Band gap: theory against experiment

Cs2O (R-3m)
- calculated, revPBE: 0.70 eV
- calculated, DFT (PBE): 0.54 eV
- calculated, GW (G₀W₀@PBE): 1.02 eV
- calculated, PBE0: 2.08 eV
- calculated, DFT (PBEsol): 0.54 eV
- calculated, DFT-LDA: 0.42 eV
- calculated, HSE06 hybrid DFT: 1.51 eV
- calculated, r2SCAN meta-GGA: 0.78 eV
- measured: 2.0 eV (approximate)
- measured: 2.1 eV (n-type, approximate)
- measured: 1.65 eV (optical gap, an indirect edge, at 4.2 K, by optical absorption)

CsSb (P212121)
- calculated, r2SCAN+D3: 0.83 eV
- calculated, G0W0 with spin-orbit coupling: 1.42 eV
- calculated, HSE06 hybrid DFT: 1.12 eV
- calculated, r2SCAN+rVV10: 0.81 eV
- measured: 0.8 eV

MnAlGe (P4/nmm)
- calculated, DFT (PBE): 0.42 eV
- measured: 0 eV (metallic, no gap)

CeAl2 (Fd-3m)
- calculated, DFT (PBE): 0.00 eV
- calculated, r2SCAN meta-GGA: 0.00 eV
- measured: 0 eV (a metal, no gap)

RuSb (Pnma)
- calculated, DFT (PBEsol): 0.00 eV
- calculated, r2SCAN meta-GGA: 0.00 eV
- calculated, BLYP: 0.00 eV
- calculated, revTPSS: 0.00 eV
- calculated, DFT-LDA: 0.00 eV
- calculated, HSE06 hybrid DFT: 0.00 eV
- calculated, PBEsol+DMFT: 0.00 eV
- calculated, TM: 0.00 eV
- measured: 0 eV (a metal, no gap)

β-GaSe (P63/mmc)
- calculated, PBE0: 2.47 eV
- calculated, GW (G₀W₀@PBE): 1.79 eV
- calculated, DFT (PBEsol): 0.73 eV
- calculated, DFT (PBE): 0.81 eV
- calculated, r2SCAN meta-GGA: 1.35 eV
- calculated, DFT-LDA: 0.73 eV
- calculated, GW (G₀W₀@r2SCAN): 2.21 eV
- calculated, GW (G₀W₀@PBEsol): 1.69 eV
- measured: 2.01 eV (295 K, photoluminescence peak)
- measured: 2.0 eV
- measured: 1.98 eV (295 K, optical absorption)
- measured: 1.92 eV (powder, diffuse reflectance)

IrBi2 (P21/c)
- calculated, DFT (PBE): 0.00 eV
- calculated, DFT-LDA: 0.00 eV
- calculated, r2SCAN meta-GGA: 0.00 eV
- calculated, revTPSS: 0.00 eV
- calculated, r2SCAN+SOC: 0.00 eV
- calculated, r2SCAN+rVV10: 0.00 eV
- calculated, DFT (PBEsol): 0.00 eV
- calculated, revPBE: 0.00 eV
- measured: 0 eV (monoclinic, a metal, no gap)

LiC12 (P6/mmm)
- calculated, PBE+D4: 0.00 eV
- calculated, r2SCAN+D3(BJ): 0.00 eV
- calculated, DFT-LDA: 0.00 eV
- calculated, r2SCAN+D4: 0.00 eV
- calculated, r2SCAN meta-GGA: 0.00 eV
- calculated, vdW-DF-cx: 0.00 eV
- calculated, r2SCAN+rVV10: 0.00 eV
- calculated, vdW-DF-C09: 0.00 eV
- measured: 0 eV (a metal, no gap)

CaZn2Sb2 (P-3m1)
- calculated, r2SCAN meta-GGA: 0.13 eV
- calculated, HSE06 hybrid DFT: 0.51 eV
- calculated, DFT (PBE): 0.00 eV
- calculated, HSE06 with spin-orbit coupling: 0.24 eV
- calculated, r2SCAN+rVV10: 0.15 eV
- calculated, GW (G₀W₀@HSE06): 0.68 eV
- calculated, DFT-LDA: 0.00 eV
- calculated, optB86b-vdW: 0.00 eV
- measured: 0.26 eV (polycrystal, thermal gap from the Seebeck maximum)

Re3Se4Cl (P-1)
- calculated, DFT-LDA: 0.89 eV
- calculated, optB88-vdW: 1.03 eV
- calculated, r2SCAN+rVV10: 1.29 eV
- calculated, HSE06 hybrid DFT: 1.71 eV
- calculated, DD-r2SCANH with spin-orbit coupling: 1.69 eV
- calculated, PBE+D3(BJ): 0.94 eV
- calculated, HSE06@PBE: 1.62 eV
- calculated, DFT (PBE): 1.24 eV
- measured: 1.48 eV (optical gap, indirect, exfoliated multilayer flakes)
- measured: 1.58 eV (electronic gap, exfoliated multilayer flakes)

half-Heusler HoNiSb
- calculated, r2SCAN meta-GGA: 0.00 eV
- calculated, DFT (PBE): 0.00 eV
- calculated, HSE03: 0.00 eV
- calculated, DFT (PBEsol): 0.00 eV
- calculated, r2SCAN+U, with Ho³⁺ and U = 5 eV, on the r2SCAN structure: 0.22 eV
- measured: 0.15 eV (thermal activation gap)

CdSc2S4 thiospinel
- calculated, r2SCAN meta-GGA: 1.36 eV
- calculated, HSE06 hybrid DFT: 1.97 eV
- calculated, PBEsol with its own U and V, on the r2SCAN structure: 1.52 eV
- calculated, DFT-LDA: 0.66 eV
- calculated, PBE0: 2.65 eV
- calculated, DFT (PBE): 0.95 eV
- calculated, an optimally tuned hybrid with spin-orbit coupling: 2.37 eV
- calculated, G₀W₀@r2SCAN, on the r2SCAN structure: 2.46 eV
- measured: 2.3 eV (optical gap, spinel, optical absorption)

K (Im-3m)
- calculated, AM05: 0.00 eV
- calculated, r2SCAN+rVV10: 0.00 eV
- calculated, DFT (PBE): 0.00 eV
- calculated, HSE06 hybrid DFT: 0.00 eV
- calculated, DFT-LDA: 0.00 eV
- calculated, r2SCAN+D3(BJ)+SOC: 0.00 eV
- calculated, r2SCAN meta-GGA: 0.00 eV
- calculated, r2SCAN+D4: 0.00 eV
- measured: 0 eV (a metal, no gap)

Y2Ni7 (R-3m)
- calculated, r2SCAN meta-GGA: 0.00 eV
- calculated, r2SCAN+rVV10: 0.00 eV
- calculated, DFT (PBEsol): 0.00 eV
- measured: 0 eV (a metal, no gap)

CeFe9Si4 (I4/mcm)
- calculated, r2SCAN meta-GGA: 0.00 eV
- measured: 0 eV (metallic, no gap)

cementite (Fe3C) (Pnma)
- calculated, DFT (PBEsol): 0.00 eV
- calculated, RPBE: 0.00 eV
- calculated, DFT (PBE): 0.00 eV
- calculated, LAK: 0.00 eV
- calculated, r2SCAN meta-GGA: 0.00 eV
- calculated, HSE06 hybrid DFT: 0.00 eV
- calculated, PBEsol+DMFT: 0.00 eV
- calculated, WC: 0.00 eV
- measured: 0 eV (a metal, no gap)